Crystal	Symmetry	System	Method	Remark	Result	observed
orthorhombic Ga₂Al₃As₃Sb₂ (100) surface	Imm2	4.1 Å film	GGA-PBEsol	-	γ_surf 0.6 J m⁻²	-
monoclinic Cd₂Zn₈Se₃S₅Te₂	C2	-	r²SCAN	-	mean nearest-neighbour (NN) distance of selenium for a coordination number of 4 2.459 Å; mean nearest-neighbour (NN) distance of sulfur for a coordination number of 4 2.407 Å	-
Ag2Pd3Sn	C2/m	(010) surface, 6.2 Å film	r²SCAN	-	γ_surf 1.2 J m⁻²	-
InGa2As3	P1	neutral As vacancy (site 3 of 4), 36-atom cell	r²SCAN+SOC	-	calculated max. energy gap near EF 0.461 eV; calculated energy of the lowest unoccupied state relative to the highest occupied state 0.000 eV	-
orthorhombic AuCu₃In (001) surface	Imma	19.1 Å film	GGA-PBEsol	-	WF 4.4 eV	-
rhombohedral PbAt₂	R-3m	-	r²SCAN+rVV10	-	lattice parameter along the a axis 4.618 Å; lattice parameter c 43.73 Å; ρ 7.738 g/cm^3; mean nearest-neighbour (NN) spacing 3.317 Å; average layer-to-layer distance 7.287 Å	-
trigonal Fe₂Te	P-3m1	isolated sheet, 2 layers	DFT-LDA	-	electronic DOS in a window of about ±0.2 eV centered on the Fermi energy 0.846 states/eV per atom; spin polarization near the Fermi level 14.32 %; max. atomic spin moment ms 2.042 μB; MAE (positive for easy axis) 0.196 meV atom⁻¹; magnetocrystalline anisotropy energy per unit film area (positive for an easy axis) 2.920 mJ/m²; local orbital moment on the most magnetic species 0.031 μB	-
tetragonal Co₃Pt	I4/mmm	-	MEAM (force field)	-	atomic volume 13 Å³/atom	-
LaYCo2	Amm2	neutral Y-on-La antisite, 28-atom cell	r²SCAN	-	electronic DOS in a window of about ±0.4 eV centered on the Fermi energy 1.122 states/eV per atom	-
monoclinic Pd₄Au₂Cu₅	C2/m	-	GGA-PBEsol	-	electronic DOS in a window of about ±0.4 eV centered on the Fermi energy 0.451 states/eV per atom; GH 48.93 GPa; VRH Young's modulus 134.7 GPa; Poisson's ratio (Hill) 0.377; longitudinal sound velocity vl (polycrystalline) 4.431 km s⁻¹; speed of sound (shear waves, polycrystal) 1.971 km s⁻¹	-
tetragonal LaY₂In₉	P4/mmm	lead-on-indium substitution (site 3 of 4), 1 in 18	optPBE-vdW	-	electronic DOS in a window of about ±0.4 eV centered on the Fermi energy 0.480 states/eV per atom	-
trigonal Nb₂Mo₂S₃Se₅	P3m1	arsenic-on-selenium substitution (site 2 of 5), 1 in 15	rVV10	-	ΔE_sub 1.3 eV	-
tetragonal La₄Pd₃PtGe₄N₄	I-42m	-	GGA-PBEsol	-	ρ 8.581 g/cm^3; mean nearest-neighbour (NN) spacing 2.145 Å; lattice parameter along the a axis 5.571 Å; lattice parameter c 17.66 Å; mean nearest-neighbour (NN) distance of palladium for a coordination number of 8 2.625 Å; mean nearest-neighbour (NN) distance of platinum for a coordination number of 8 2.630 Å	-
monoclinic RbAg₂PS₂Se₂	C2	mercury-on-silver substitution, 1 in 8	HSE	doubtful: it includes the strain energy of another functional's geometry	ΔE_sub 1.1 eV	-
cubic AgCo₄MnTe₈	F-43m	-	GGA-PBEsol	-	magnetic moment 0.3 μB per atom	-
Ca2RuH6	Fm-3m	Li substituting for Ca, 1 in 8	RS-DDH	-	net μ_spin per cell 1 μB; max. atomic spin moment ms 0.258 μB	-
tetragonal ScTiVIr₂	I-4m2	-	DFT-LDA	-	atomic volume 17 Å³/atom	-
hexagonal ScAgGa (10-10) surface	P-62m	12.8 Å film	GGA-PBEsol	doubtful	electronic DOS in a window of about ±0.2 eV centered on the Fermi energy 0.628 states/eV per atom	-
tetragonal Ca₄Cu₃AgTe₄F₄	I-42m	-	SOGGA	doubtful: it includes the strain energy of another functional's geometry	CaCuTeF–CaAgTeF mixing energy (P4/nmm endmembers as reference) 10.57 meV atom⁻¹	-
LaFe2Ga9	P6/mmm	neutral Ga vacancy (10-fold site), 24-atom cell, from the pure elements	SevenNet-l3i5 (machine-learned potential)	-	formation energy 0.7 eV	-
orthorhombic HfSe₂	Pca2₁	-	HSE	-	calculated electronic band gap 1.5 eV	HfSe2 (CdI2-type layered hexagonal, P-3m1): band gap 1.22 eV (single crystal, 300 K, optical absorption)
hexagonal NiCu₁₅	P-6m2	neutral interstitial oxygen atom, 48-atom cell	HSE	-	electronic DOS in a window of about ±0.4 eV centered on the Fermi energy 0.238 states/eV per atom	-
orthorhombic Mg₂ZnO₃ (010) surface	Cmmm	6.4 Å film	r²SCAN	-	calculated lowest direct bandgap 3.421 eV	-
Pd2AgZn6	P-62m	(10-10) surface, 6.4 Å film	r²SCAN+SOC	-	electronic DOS in a window of about ±0.2 eV centered on the Fermi energy 0.384 states/eV per atom	-
tetragonal W₂MnB₂	P4/mbm	-	GGA-PBEsol	not the ground state	lattice parameter along the a axis 5.739 Å; lattice parameter c 3.155 Å	a = 5.786, c = 3.16 Å (diffraction)
Ag3Cu2	P4/mmm	-	HISS	-	electronic DOS in a window of about ±0.2 eV centered on the Fermi energy 0.225 states/eV per atom	-
Mg2MoWSe8	P2	-	TPSS	-	calculated electronic band gap 0.0 eV	-
tetragonal Ru₃CoNiAl₅ (110) surface	P4mm	4.2 Å film	r²SCAN	doubtful	WF 4.7 eV	-
tetragonal Ti₂VMo₅	I4/mmm	niobium-on-vanadium substitution, 1 in 4	DFT-LDA	-	electronic DOS in a window of about ±0.4 eV centered on the Fermi energy 1.025 states/eV per atom	-
Ba2ZnAl	R3m	In substituting for Al, 1 in 7	GGA-PBEsol	-	electronic DOS in a window of about ±0.4 eV centered on the Fermi energy 1.125 states/eV per atom	-
tetragonal CaScAu₄	P4/mmm	-	r²SCAN	-	atomic volume 20 Å³/atom	-
SiTe₂	-	isolated sheet	mBEEF	-	valence band maximum below the vacuum level 5.7 eV	-